First-principles data

We ran LAK on Mg3HgAu2 (P4/mmm) (on the lattice of Mg3IrAu2) and found that its computed bandgap energy is 0.0 eV.
We ran PBEsol+DMFT on CrPt2Cd (P4/mmm) (+2.4% uniaxial strain along [110], other dimensions held) and found that its computed bandgap energy is 0.0 eV.
We ran HSE06 on W2MoVTe8 (P3m1) (-0.75% biaxial strain in the (0001) plane) and found that its computed bandgap energy is 0.6 eV.
When Sc4PdAg2Ga (R-3m) is calculated with HSE06, the computed bandgap energy is 0.0 eV.
When Ni8AuPdSn2 (P3m1) is calculated with HSE06, the computed bandgap energy is 0.0 eV.
When K2AuCuTe2 (C2/m) is calculated with PBE0-1/3, the computed bandgap energy is 3.2 eV.
We ran HSE06 on Cu2CdSiSe2Te2 (C2) and found that its computed bandgap energy is 1.4 eV.
We ran HSEsol on hexagonal diamond Si (P63/mmc) (-1.2% biaxial strain in the (11-20) plane) and found that its computed bandgap energy is 0.6 eV. Measurements on unstrained Si (4-layer polytype, P63/mmc) find a band gap of 1.2 eV (optical transmission).